SrAgZnGa2 (space group I-4m2)
functional: DFT-PBEsol
atomic volume: 20.5 Å³ per atom

MgZnSe2 (space group P3m1)
functional: PET-MAD-S 1.6 (machine-learned potential)
formation energy per atom: -1.15 eV per atom

tetragonal CaMgBi intermetallic (space group I4/mmm)
functional: DFT-PBEsol
elastic stiffness coefficient c33: 84.51 GPa
elastic stiffness coefficient c44: 19.14 GPa
Poisson's ratio from the Hill-averaged bulk and shear moduli: 0.241
vL (polycrystal): 3.696 km s⁻¹
isotropic aggregate VS: 2.160 km s⁻¹
ΘD (elastic): 236.1 K

RbNaMgCl4 (space group I4mm)
functional: DFT (r2SCAN)
atomic volume: 26.8 Å³ per atom

orthorhombic lanthanum cobalt arsenide (LaCo₂As₂) (space group Fmmm)
functional: DFT-PBEsol
net spin moment: 0.33 Bohr magnetons per atom
experiment: LaCo2As2 (I4/mmm): net moment 0.176 μB/atom (with 1.98 Co atoms per formula unit, at 10 K, from the magnetisation in a field, on a polycrystal)

monoclinic Ge₂TeS₂Se (space group Cm)
functional: rVV10
formation energy per atom: -0.19 eV per atom

orthorhombic LaPtGa₂Al intermetallic (space group Imm2)
functional: SCAN
remark: doubtful: it includes the strain energy of another functional's geometry
formation energy per atom: -1.05 eV per atom

ScZn3 (space group P63/mmc), on the lattice of TiZn3
functional: hybrid DFT (HSE06)
N(E) within ~0.2 eV of EF: 0.367 states/eV per atom